Calculated properties

Q: What does DFT (PBEsol) give for 3C-elemental silver?
A: The DOS near EF (about ±0.2 eV) is 0.263 states/eV per atom, the average electron speed at the Fermi level is 14.18 10⁵ m/s, the polycrystalline shear modulus in the Voigt-Reuss-Hill approximation is 35.07 GPa, the Hill-averaged Young's modulus is 95.83 GPa, the second-order elastic constant C12 is 107.0 GPa and the second-order elastic constant C44 is 53.44 GPa.
As measured, it has a shear modulus of 28 GPa (single crystal), a Young's modulus of 83 GPa (bulk reference value), a C12 of 93 GPa (cubic, single crystal, 298 K, adiabatic) and a C44 of 46.1 GPa (single crystal).

Task: estimate the r2SCAN+rVV10 result for 2H-tungsten(IV) selenide.
Answer: atomic volume 21 A^3/atom
In the lab, it shows a volume of 20.26 Å³/atom (diffraction).

Q: What does DFT (PBEsol) give for CdZn6Se3Te4 (space group R3m) (+3% biaxial strain in the (0001) plane)?
A: The strain energy per atom is 13.58 meV atom⁻¹ and the mean in-plane normal stress in the tension-positive convention is 2.760 GPa.

Q: What does DFT (r2SCAN) give for Nb2CP (space group P63/mmc)?
A: The formation energy is -0.9 eV/atom.

Q: What does DFT (PBEsol) give for a sheet of BiSbSe3 (-1% uniaxial strain along a shortest lattice vector)?
A: The strain energy per atom is 0.659 meV atom⁻¹ and the σ2D (uniaxial, tensile positive) is -0.664 N/m.

Task: estimate the GFN1-xTB (tight binding) result for ordered W0.2Mo0.8S2 (space group No. 8) (ε_biax = +3% in the (100) plane) (remark: doubtful).
Answer: CBM effective mass 0.74 m_e

Task: estimate the DFT (PBEsol) result for Au4NCl (space group No. 119).
Answer: formation energy 0.6 eV/atom

Q: What does DFT (PBEsol) give for ordered Hf0.25Zr0.25Ti0.5O2 (space group No. 6) (under uniaxial strain of +1% in the [001] direction)?
A: The longest Zr bond length in the first coordination shell is 2.123 Å and the average transverse strain is -0.421 %.

Task: estimate the SCAN result for Rb4PtPdF12 (space group No. 166).
Answer: theoretical bandgap 2.2 eV

Q: What does DFT (PBEsol) give for TiGeSiO6 (space group No. 3) ((001) biaxial strain, ε∥ = -3%, ε⊥ = 0) (remark: doubtful)?
A: The hole eff. mass (directional harmonic avg.) is 2.537 m_e.

Q: What does GW (G0W0 from PBEsol) give for CsCl-type rubidium chloride ((110) biaxial strain, ε∥ = +2.4%, ε⊥ = 0)?
A: The theoretical direct gap Eg,dir is 7.544 eV.
When unstrained RbCl (rocksalt, Fm-3m) is measured, the band gap is 8.2 eV (80 K, direct, Γ15(3/2)-Γ1 interband threshold, optical absorption).

Task: estimate the DFT (PBEsol) result for sudburyite (palladium monoantimonide) (space group No. 194) (pressurized to 1 GPa).
Answer: change in cell volume -0.804 %

Task: estimate the DFT-LDA result for H4NF-I (remark: doubtful).
Answer: hole eff. mass (directional harmonic avg.) 5.115 m_e

Task: estimate the SevenNet-l3i5 (machine-learned potential) result for LiBiO3 (space group R-3c).
Answer: atomic volume 13 A^3/atom

Task: estimate the vdW-DF-cx result for SnWO5 (space group No. 107).
Answer: formation energy -1.7 eV/atom

Q: What does DFT (PBEsol) give for WPO5 (space group No. 62)?
A: The a is 11.23 Å, the length of lattice vector b is 5.324 Å, the c-axis lattice parameter is 6.642 Å, the mass density is 4.932 g/cm3 and the average nearest-neighbor distance is 1.624 Å.
As measured, WPO5 (Pnma) has a = 11.188, b = 5.228, c = 6.558 Å (single crystal, single-crystal X-ray diffraction at room temperature, on the paper's own axes).

Q: What does DFT (PBEsol) give for nickel disilicide (NiSi2) (space group No. 225)?
A: The a is 5.390 Å, the mass density is 4.871 g/cm3, the average nearest-neighbor distance is 2.334 Å, the shortest bond length from Si to its first coordination sphere is 2.334 Å and the longest Si bond length in the first coordination shell is 2.334 Å.
As measured, it has a = 5.406 Å (cubic) and a density of 4.83 g/cm³ (cubic, 298 K).

Q: What does DFT (PBEsol) give for SrCdF4 (space group No. 129)?
A: The atomic volume is 14 A^3/atom.

Task: estimate the GLLB-SC result for YAgSTe (space group Pmm2) (-2% biaxial strain in the (001) plane).
Answer: theoretical bandgap 1.0 eV

Task: estimate the TPSS result for ordered LiTa0.5Nb0.5O3 (space group No. 148) (ε_biax = +0.8% in the (0001) plane).
Answer: hole eff. mass (directional harmonic avg.) 1.717 m_e

Task: estimate the PBE+D3 result for calcium nitride fluoride (Ca2NF) (space group No. 164).
Answer: theoretical direct gap Eg,dir 1.658 eV

Q: What does rev-vdW-DF2 give for ordered W0.25Mo0.75Te2 (space group No. 44) (ε_biax = +3% in the (010) plane)?
A: The atomic volume is 27 A^3/atom.

Q: What does DFT (PBEsol) give for PbHgSeTe (space group No. 160) (pressurized to 1.5 GPa)?
A: The DOS near EF (about ±0.2 eV) is 0.287 states/eV per atom and the average electron speed at the Fermi level is 6.243 10⁵ m/s.

Q: What does DFT (PBE) give for Ge3Sn3N8 (space group Pm) (-2% uniaxial strain along [001])?
A: The atomic volume is 15 A^3/atom.

Task: estimate the WC result for indium monobismuthide (InBi) (space group No. 59) (ε_biax = -3% in the (001) plane).
Answer: theoretical bandgap 0.0 eV

Task: estimate the DFT (PBEsol) result for Ga6PNAs3Sb (space group No. 8) (ε_biax = +0.5% in the (010) plane).
Answer: DOS near EF (about ±0.4 eV) 0.089 states/eV per atom

Q: What does DFT (PBE) give for Ni4SiGe3 (space group Cm) (-2.4% uniaxial strain along [100])?
A: The DOS near EF (about ±0.2 eV) is 0.377 states/eV per atom.

Task: estimate the PET-OMat-S (machine-learned potential) result for cubic niobium mononitride.
Answer: longitudinal sound velocity vl (polycrystalline) 6.673 km s⁻¹, polycrystalline shear wave velocity 2.893 km s⁻¹ and Debye temperature from elastic constants 436.7 K
In experiments on it, the Debye temperature is 363 K (calorimetric, heat capacity). In experiments on NbN (hexagonal epsilon-NbN, P63/mmc), the longitudinal speed of sound is 8.77 km/s (ceramic, 300 K, ultrasonic interferometry) and the transverse speed of sound is 4.91 km/s (ceramic, 300 K, ultrasonic interferometry).

Q: What does rev-vdW-DF2 give for Y2AuAlTe5 (space group No. 156) ((10-10) biaxial strain, ε∥ = +2.4%, ε⊥ = 0)?
A: The DOS near EF (about ±0.2 eV) is 0.241 states/eV per atom, the strain energy per atom is 6.029 meV atom⁻¹ and the mean in-plane normal stress in the tension-positive convention is 1.161 GPa.

Task: estimate the B3LYP result for aluminium phosphide (AlP) (space group No. 194).
Answer: theoretical direct gap Eg,dir 2.152 eV
Experiment gives AlP (zincblende, F-43m) a smallest direct gap of 3.63 eV (4 K, optical).

Task: estimate the PBEsol+SOC result for SnGe2Si5 (space group P3m1) (-1.6% biaxial strain in the (0001) plane).
Answer: DOS near EF (about ±0.2 eV) 0.131 states/eV per atom

Q: What does DFT (PBEsol) give for Ca2BiCl (space group No. 156) (remark: without LO-TO splitting)?
A: The highest Γ-point phonon frequency is 234 cm^-1.